First-principles data

| compound | symmetry | system | method | remark | result | measured |
|---|---|---|---|---|---|---|
| palladium (Pd) | - | - | PBE+D3 | - | longitudinal acoustic velocity (v_L) 4.67 km/s; v_T 2.06 km/s; Debye temperature θ_D 279 K | longitudinal speed of sound 4.599 km/s (298 K, quasi-isotropic), transverse speed of sound 2.005 km/s (cubic, 0 K), Debye temperature 275 K (fcc, calorimetric, approximate) |
| 1T-zirconium(IV) selenide | - | - | OFR2 | without LO-TO splitting | highest optical phonon frequency at Γ 251 cm-1 | - |
| cobalt(II) niobate (CoNb2O6) | Pbcn | - | PBEsol | - | total magnetic moment per atom 0.33 μ_B/atom | - |
| 1T-titanium(IV) selenide | - | - | B3LYP | it relaxed far from the starting structure | calculated E_g^dir 0.90 eV | TiSe2 (P-3c1): band gap 0.11 eV (film, 2 layers, 10 K, ARPES) |
| LaPdBi | F-43m | - | r2SCAN | - | formation energy per atom -1.10 eV per atom | - |
| HfAu2 | I4/mmm | - | B3LYP | - | formation energy per atom -0.56 eV per atom | - |
| KGaSnSe4 | I222 | - | r2SCAN+rVV10 | - | cohesive energy E_coh 3.43 eV per atom | - |
| Cs2MgGe3Se8 | P212121 | - | vdW-DF-cx | - | calculated E_g^dir 1.37 eV | band gap 2.04 eV (orthorhombic) |
| CaBi2 | Cmcm | - | r2SCAN+rVV10, corrected for spin-orbit coupling | - | formation energy per atom -0.63 eV per atom | - |
| hexagonal close-packed zinc metal | - | - | vdW-DF2 | it relaxed far from the starting structure; the same as without the splitting, since it has no polar mode | frequency of the highest optical mode at Γ with LO–TO splitting 51.2 cm-1 | - |
| iridium disulphide (IrS2) | Pnma | - | revPBE+D3 | - | lattice parameter along the a axis 19.641 Å; b lattice parameter 3.558 Å; lattice constant c 5.583 Å | a = 19.791, b = 3.567, c = 5.624 Å (diffraction, on the paper's own axes) |
| pyrochlore Sn2Ta2O7 | - | geometry optimized with r2SCAN | G0W0@PBE | - | calculated E_g^dir 2.65 eV | - |
| gold (Au) | - | - | PET-OMAD, Reuss's bound at 300 K, on a structure that the potential relaxed and DFT didn't | - | bulk modulus B_0 152 GPa | bulk modulus 167 GPa (fcc, ultrasonic) |
| pseudo-hollandite TlCr5Se8 | - | - | r2SCAN0 | - | calculated E_g^dir 1.88 eV | - |
| half-Heusler titanium nickel stannide | - | - | BLYP | - | bulk modulus B_0 110 GPa | bulk modulus 124.9 GPa |
| Ba3InS4Cl | I4/mcm | - | LAK | - | formation energy per atom -2.14 eV per atom | - |